Calculated properties

VLa₂CaO₆ (space group No. 148) was studied in M06-SX, where its largest spin moment on one atom equals 0.978 μB.

SnTiCaBaO₆ (space group No. 216) was studied in MS2 (remark: doubtful: the cell and its end members may not have kept one structure), where its energy of mixing from Ba2TiSnO6 and Ca2TiSnO6 in the Fm-3m structure equals 11.66 meV/atom.

Within DFT-HSE06, Sr₂Si₃Ge (space group No. 25) is found to have a density of states within about 0.2 eV of the Fermi level of 0.289 states/eV per atom.

SnCsBr₃ (space group No. 140) (constrained to the CsPbBr₃ lattice) was studied in HISS, where its calculated band gap equals 1.38 eV.

Within PET-OMat-S (machine-learned potential), CdAuBaGe₂ (space group No. 119) is found to have a shear modulus (Hill average) of 26.66 GPa, a Young's modulus (Hill average) of 68.69 GPa, an elastic constant C11 of 91.65 GPa, an elastic constant C12 of 30.48 GPa, an elastic constant C13 of 37.76 GPa and an elastic constant C33 of 91.52 GPa.

AlGa₃N₂P₂ (space group No. 8) was studied in PET-OMat-S+D3(BJ) (machine-learned potential), where its volume equals 15.2 Å³ per atom.

Experimentally, InSb (F-43m) has a volume of 33.85 Å³/atom (diffraction). InSb (space group No. 129) was studied in DFT (LDA), where its volume equals 27.0 Å³ per atom.

Measurements on AuCa2N (Cmcm) find a volume of 19.89 Å³/atom (diffraction). AuCa₂N (space group No. 160) was studied in DFT-r2SCAN, where its volume equals 20.2 Å³ per atom.

Cd₄HgSTe₄ (space group No. 160) was studied in r²SCAN+D3(BJ), where its calculated smallest direct gap equals 0.330 eV.

Within DFT-HSE06, Ta₂SrS₅O (space group No. 8) is found to have a volume of 22.4 Å³ per atom.

LuNi2Si2 (space group I4/mmm) (+2% uniaxial strain along [100]) was studied in vdW-DF-cx, where its density of states within about 0.2 eV of the Fermi level equals 0.590 states/eV per atom, its energy relative to the unstrained cell equals 2.867 meV/atom and its uniaxial stress, positive in tension equals 3.593 GPa.

ScInN2 (space group R-3m) (+1.5% biaxial strain in the (0001) plane, other dimensions held) was studied in TASK, where its calculated smallest direct gap equals 2.419 eV.